First-principles data

When LaRhAl5 (P4/mmm) is calculated with PET-OMAD-S (machine-learned potential), the lowest ω_opt(Γ) (< 0 if imaginary) is 122.9 1/cm.

When CuHg2ScTe4 (Cm) is calculated with PBEsol, the electron effective mass is 0.07 m₀.

We ran PBEsol on IrCuIn2 (Pmmm) and found that its bulk elastic modulus is 144 GPa.

When In4GaSb5 (I-4) is calculated with r2SCAN0, the atomic volume is 33.1 Å^3/atom.

We ran HSE06 on SrMgAu2Sn2 (P-3m1) and found that its density of states N(E) averaged over approximately E_F ± 0.2 eV is 0.302 states/eV per atom.

We ran r2SCAN on FrRbK2OI2 (I4mm) and found that its formation energy per atom is -1.57 eV atom⁻¹.

We ran WC on AlBN2 (P-4m2) and found that its computed direct gap E_g,dir is 2.958 eV.

When beta1-Cu3Al (+1.5% axial strain in the [111] direction) is calculated with AM05, the atomic volume is 12.1 Å^3/atom.

We ran r2SCAN+D3(BJ) on GaBr2 (C2/m) and found that its lowest ω_opt(Γ) (< 0 if imaginary) is 30.98 1/cm.

We ran HSE06 on Nb2WSi6 (C222) and found that its formation energy per atom is -0.52 eV atom⁻¹.

We ran PET-MAD-S 1.6 (machine-learned potential) on InAl4NAs4 (R3m) and found that its bulk elastic modulus is 76 GPa.

We ran CHGNet 0.3.0 (machine-learned potential) on CuPtO3 (R-3) and found that its single-crystal elastic constant C11 is 196.9 GPa, its single-crystal elastic constant C12 is 117.9 GPa, its single-crystal elastic constant C13 is 81.26 GPa, its single-crystal elastic constant C33 is 108.9 GPa and its single-crystal elastic constant C44 is -4.41 GPa.

We ran rev-vdW-DF2 on TaPtAl (I4mm) and found that its density of states N(E) averaged over approximately E_F ± 0.2 eV is 0.317 states/eV per atom and its Fermi-surface average of v_F is 4.186 10⁵ m/s.

We ran PBEsol on La2RhZnC (P4/mmm) and found that its computed bandgap is 0.00 eV.

When CaF2-type PtAl2 (-2.4% axial strain in the [111] direction) is calculated with rev-vdW-DF2, the lowest ω_opt(Γ) (< 0 if imaginary) is 231.6 1/cm.

We ran vdW-DF-cx on CaCd2La (Fm-3m) (remark: doubtful: it includes the strain energy of another functional's geometry) and found that its formation energy per atom is -0.36 eV atom⁻¹.

We ran HSE06 on CaAgIn (I4/mmm) (at the lattice parameters of CaMgIn) and found that its computed bandgap is 0.00 eV.

We ran PBEsol on Ba2PdAuP2 (P-6m2) (under 6 GPa pressure) (remark: doubtful: the average over energy may be far from the value at the Fermi level itself, and can even change the other way) and found that its density of states N(E) averaged over approximately E_F ± 0.2 eV is 0.233 states/eV per atom.

We ran PBEsol on RbMgSbI6 (P312) (remark: doubtful) and found that its hole effective mass (harmonic mean over directions) is 3.271 m₀.

We ran WC on Al4As3Sb (Amm2) and found that its computed direct gap E_g,dir is 0.700 eV.

We ran rVV10 on Hf2Zr2S3Se5 (P3m1) (ε_biax = +3% in the (0001) plane, all other strains zero) (remark: without LO-TO splitting) and found that its highest optical phonon frequency at Γ is 285 1/cm.

We ran MACE-MPA-0+D3(BJ) (machine-learned potential) on Si2S3O (C2) and found that its atomic volume is 20.1 Å^3/atom.

When In2ScAl2N5 (R3m) is calculated with MACE-MPA-0 (machine-learned potential), the shear modulus (VRH average) is 59.01 GPa, the Young's modulus (Voigt–Reuss–Hill average) is 154.9 GPa, the single-crystal elastic constant C11 is 232.6 GPa, the single-crystal elastic constant C12 is 90.16 GPa, the single-crystal elastic constant C13 is 83.09 GPa and the single-crystal elastic constant C33 is 264.0 GPa.

We ran PET-OMAD-S (machine-learned potential) on Nb4Ta3Mo2 (P-3m1) and found that its single-crystal elastic constant C44 is 42.19 GPa, its polycrystalline Poisson's ratio ν (Hill average) is 0.402, its speed of sound (longitudinal, polycrystalline) is 4.357 km s⁻¹, its polycrystalline transverse sound velocity is 1.766 km s⁻¹ and its θ_D from elastic constants is 231.6 K.

We ran PET-OMAD-S (machine-learned potential) on Ag2CuAsS4 (I-4) and found that its bulk elastic modulus is 69 GPa.

When Cs6H4IBr (C2/m) is calculated with MACE-MPA-0 (machine-learned potential), the bulk elastic modulus is 12 GPa.

We ran HSE06 on Li2BaCaSb2 (P-3m1) and found that its computed bandgap is 0.87 eV.

When InNbO4 (Pnc2) is calculated with DD-r2SCANH, the computed bandgap is 5.60 eV.

When rhombohedral WS2 (under 2 GPa pressure) is calculated with r2SCAN+D3(BJ), the lattice parameter a is 3.157 Å, the lattice constant c is 18.04 Å, the crystallographic density D_x is 7.935 g/cm3, the nearest-neighbor distance averaged over all atoms is 2.399 Å, the shortest S–neighbor distance in the first coordination shell is 2.399 Å and the first-shell S bond distance (max.) is 2.400 Å. Experimentally, WS2 (3R, R3m) at ambient pressure has a density of 7.73 g/cm³. Experimentally, WS2 (R3m) at ambient pressure has a = 3.158, c = 18.49 Å (diffraction).

When ZnGa2SiO6 (P-3m1) is calculated with HSE06+D3(BJ), the computed bandgap is 2.51 eV.

When MgAl2SnAs4 (I-42m) is calculated with PBEsol, the hole effective mass (harmonic mean over directions) is 0.190 m₀, the shear modulus (VRH average) is 28.76 GPa, the Young's modulus (Voigt–Reuss–Hill average) is 74.56 GPa, the single-crystal elastic constant C11 is 85.81 GPa, the single-crystal elastic constant C12 is 48.64 GPa and the single-crystal elastic constant C13 is 48.24 GPa.

When FrLuTe2 (P63/mmc) is calculated with PET-MAD-S 1.6+D3(BJ) (machine-learned potential), the formation energy per atom is -1.52 eV atom⁻¹.